## half-Heusler PtMgSb
r²SCAN results
cell volume per atom: 21 Å3/atom

## Sc$_6$Mg$_2$N (space group Fm-3m)
PET-OMAD-S (machine-learned potential) results
cell volume per atom: 21 Å3/atom

## Nb$_2$Ge (space group P-62m)
r2SCAN-L results
cell volume per atom: 17 Å3/atom

## Ge$_4$Te$_4$SSe$_3$ (space group Cm)
rVV10 results
cell volume per atom: 28 Å3/atom

## Ti3P (space group Pm-3n)
r²SCAN results
cell volume per atom: 15 Å3/atom

## Rh$_2$IrTi$_3$ (space group P4/mmm)
HSE results
cell volume per atom: 15 Å3/atom

## CuHg$_5$ (space group P4/mmm)
TM results
cell volume per atom: 21 Å3/atom

## Nb$_2$TiZrSi$_2$ (space group P4mm)
r²SCAN results
cell volume per atom: 17 Å3/atom

## Sr$_2$Ca$_2$SbBiO (space group I4mm), uniaxial strain ∥ [001]: +1%
r2SCAN+D4+SOC results
cell volume per atom: 28 Å3/atom

## CdRbCl$_3$ (space group P6$_3$/mmc), (10-10) in-plane biaxial strain of -0.75%
PET-OMat-S (machine-learned potential) results
cell volume per atom: 31 Å3/atom
measured: unstrained CdRbCl3 (Pnma): volume 26.90 Å³/atom (diffraction)

## Hf2GaPb3 (space group P-4m2), at 3 GPa
r²SCAN results
cell volume per atom: 23 Å3/atom

## ZnCu$_3$Sc$_2$Mg$_2$ (space group P-4m2)
PET-OMat-S (machine-learned potential) results
cell volume per atom: 17 Å3/atom

## Ga$_4$B$_2$N$_4$AsP (space group Cm)
PET-OMat-S (machine-learned potential) results
cell volume per atom: 12 Å3/atom

## hexagonal Ga$_2$S$_3$, (11-20) in-plane biaxial strain of +2%
GGA-PBEsol results
cell volume per atom: 22 Å3/atom
measured: unstrained Ga2S3 (Cc): volume 21.34 Å³/atom (294 K, diffraction)

## Co4Ni4AsP3 (space group I4mm)
r²SCAN results
cell volume per atom: 11 Å3/atom

## CdSrAsI (space group R-3m)
HSE06+D3(BJ) results
cell volume per atom: 31 Å3/atom

## HgAg$_2$GeSe$_4$ (space group I-42m)
PET-OMAD-S (machine-learned potential) results
cell volume per atom: 21 Å3/atom

## CuNi$_4$W (space group F-43m)
GGA-PBEsol results
cell volume per atom: 11 Å3/atom

## VYO$_4$ (space group I4$_1$/amd)
SG4 results
cell volume per atom: 13 Å3/atom
measured: volume 13.28 Å³/atom (diffraction)

## InZnTi$_4$C$_2$ (space group P-6m2)
MACE-MPA-0 (machine-learned potential) results
cell volume per atom: 15 Å3/atom

## AlKSbH (space group R3m)
PET-MAD-S 1.6 (machine-learned potential) results
cell volume per atom: 26 Å3/atom

## SnCs$_2$Sb$_2$ (space group Ibam)
r²SCAN results
cell volume per atom: 48 Å3/atom

## TiHfSe$_4$ (space group P2/m), (100) in-plane biaxial strain of +1%
r2SCAN+D3(BJ) results
cell volume per atom: 24 Å3/atom

## WCaBa$_2$O$_6$ (space group Fm-3m)
optB88-vdW results
cell volume per atom: 15 Å3/atom
measured: WCaBa2O6 (I4/m): volume 14.81 Å³/atom (diffraction)

## Zn$_2$AuHf (space group F-43m)
optB86b-vdW results
cell volume per atom: 17 Å3/atom

## rutile SnO$_2$, (100) in-plane biaxial strain of +1.5%
r²SCAN results
cell volume per atom: 12 Å3/atom
measured: unstrained SnO2 (P42/mnm): volume 11.91 Å³/atom (diffraction)

## Zn6S5Te (space group Cm), +2% uniaxial strain along [010]
Stillinger-Weber (force field) results
cell volume per atom: 22 Å3/atom

## HgRb$_2$O$_2$ (space group I4/mmm), (110) in-plane biaxial strain of -1%
PET-OMat-S+D3(BJ) (machine-learned potential) results
cell volume per atom: 24 Å3/atom
measured: unstrained HgRb2O2 (I4/mmm): volume 24.20 Å³/atom (diffraction)

## Mg2SeTe (space group P3m1), at 4.5 GPa
SCAN results
cell volume per atom: 27 Å3/atom

## Ni$_3$PdSi$_4$ (space group Amm2), (100) in-plane biaxial strain of +2%
optPBE-vdW results
cell volume per atom: 13 Å3/atom

## HfZnN$_2$ (space group P3m1)
rev-vdW-DF2 results
cell volume per atom: 12 Å3/atom

## Y3Rh2Ag (space group P4/mmm), +1.5% biaxial strain in the (001) plane
HSE results
cell volume per atom: 22 Å3/atom